Simulation summary

| compound | space group | system | functional | atomic volume (PBE+MBD) [A^3/atom] | PBE+MBD lattice energy [kJ mol⁻¹] | experiment |
|---|---|---|---|---|---|---|
| triclinic I<sub>2</sub>Si<sub>2</sub>Te<sub>3</sub> | P-1, no. 2 | scheme: MBD, parts: molecules | PBE+MBD | 38.08 | 161.8 | - |
| orthorhombic CClN | Pmmn, no. 59 | scheme: MBD, parts: molecules | PBE+MBD | 22.02 | 37.7 | volume 21.63 Å³/atom (diffraction) |
| hexagonal AsF<sub>5</sub> | P6<sub>3</sub>/mmc, no. 194 | scheme: MBD, parts: molecules | PBE+MBD | 16.14 | 29.3 | volume 15.42 Å³/atom (diffraction) |